Computed values

Within PBEsol+D3(BJ), SiBiTe₃ (space group #148) (remark: doubtful) is found to have a CBM effective mass of 0.09 m_e. TiFeSe2F2 (space group Pm) was studied in rev-vdW-DF2, where its density of states within about 0.2 eV of the Fermi energy equals 0.712 states/eV per atom, its spin polarisation in the vicinity of the Fermi level equals -82.29 % and its highest spin moment of any atom equals 3.227 Bohr magnetons. Within BEEF-vdW, CrCo2Ir2ZnGa2 (space group P4mm) is found to have a theoretical bandgap of 0.00 eV. A15 W was studied in GFN1-xTB (tight binding), where its V/N equals 17.7 Å^3/atom. Experimentally, it has a volume of 16.42 Å³/atom (diffraction). C4H6O2S2 (space group P-1) (at 1.5 GPa) was studied in HSE06+D3, where its longest O–neighbour distance in the first coordination sphere equals 1.231 angstrom and its dilatation ΔV/V equals -9.651 %. Within MS-PBEl, Ca₂HfSnPN₃ (space group #6) is found to have a density of states within about 0.2 eV of the Fermi energy of 0.029 states/eV per atom. Sb₄Te₃ (space group #166) was studied in r²SCAN+rVV10 (remark: doubtful: it includes the strain energy of another functional's geometry), where its formation enthalpy equals -0.09 eV atom⁻¹. C₂H₆N₄Se₂ (space group #14) (at 1.5 GPa) was studied in LDA, where its hole effective mass (harmonic mean over directions) equals 1.209 m_e. HfFe₂Al (space group #225) was studied in PBEsol, where its density of states within about 0.2 eV of the Fermi energy equals 1.021 states/eV per atom, its mean Fermi velocity ⟨v_F⟩ equals 2.088 10⁵ m/s, its spin polarisation in the vicinity of the Fermi level equals -71.11 % and its highest spin moment of any atom equals 0.511 Bohr magnetons. Sn₂GeTe₆ (space group #148) was studied in optPBE-vdW, where its V/N equals 31.3 Å^3/atom. Within MS0, Mn₃Si₂Te₆ (space group #163) (remark: not the ground state) is found to have a magnetic moment per atom of 1.36 μ_B/atom. Within PBE, Co₃Zn₂Sn (space group #164) is found to have a V/N of 13.0 Å^3/atom. ScGaAl₂O₆ (space group #164) was studied in PBEsol, where its crystal density equals 4.405 g/cm³, its average nearest-neighbour interatomic distance equals 1.903 angstrom, its lattice constant a equals 3.146 angstrom, its unit cell dimension c equals 11.64 angstrom and its average Ga-site bond length (6 nearest neighbors) equals 2.057 angstrom. Within SevenNet-0+D3(BJ) (machine-learned potential), Na₃CrO₈ (space group #121) (remark: without LO-TO splitting) is found to have a highest phonon wavenumber at q = 0 (without LO–TO splitting) of 916 1/cm. C₆H₂Br₂N₂O (space group #19) (at 2 GPa) was studied in HSE06+D3(BJ), where its CBM effective mass equals 3.00 m_e. 2H delafossite CuAlO₂ (+1.5% biaxial strain in the (10-10) plane) was studied in SCAN+rVV10, where its CBM effective mass equals 0.68 m_e.